According to r²SCAN+rVV10, ikunolite (Bi₄S₃) has a cell volume per atom of 28.5 Å^3/atom. Experiment gives it a volume of 27.83 Å³/atom (diffraction).
At the vdW-DF3-opt2 level, monoclinic BiAgO₂ (space group P2₁/m) shows a cell volume per atom of 17.9 Å^3/atom.
According to r2SCAN, rhombohedral Al₅₃GaN₅₄ (space group R3) has a cell volume per atom of 10.4 Å^3/atom.
At the PBEsol level, monoclinic V₇Ta₃Si₆ (space group Cm) shows a cell volume per atom of 13.6 Å^3/atom.
At the r2SCAN level, hexagonal barium difluoride shows a cell volume per atom of 16.8 Å^3/atom. In the lab, BaF2 (Fm-3m) shows a volume of 19.86 Å³/atom (diffraction).
According to r²SCAN+rVV10, double perovskite MoCaBa₂O₆ has a cell volume per atom of 14.6 Å^3/atom. Experiment gives MoCaBa2O6 (Fm-3m) a volume of 14.71 Å³/atom (diffraction).
At the r2SCAN level, tetragonal Ni₄Mo (space group I4/m) shows a cell volume per atom of 11.3 Å^3/atom. When Ni4Mo (I4/m) is measured, the volume is 11.66 Å³/atom (diffraction).
At the r2SCAN level, triclinic ZrHf₁₄AgO₃₂ (space group P1) shows a cell volume per atom of 11.6 Å^3/atom.
At the r2SCAN level, monoclinic bis(pentafluorophenyl)tellurium (space group P2₁) shows a cell volume per atom of 14.1 Å^3/atom.
According to r²SCAN+rVV10, orthorhombic NbTiP (space group Pnma) (treated as non-magnetic) has a cell volume per atom of 14.9 Å^3/atom.
At the HSEsol level, cubic Bi₈Ni₈MoY₇ (space group F4̄3m) shows a cell volume per atom of 21.1 Å^3/atom.
At the r²SCANh level, monoclinic CrNa₂F₄ (space group P2₁/c) shows a cell volume per atom of 12.6 Å^3/atom. Experiment gives CrNa2F4 (P21/c) a volume of 12.92 Å³/atom (diffraction).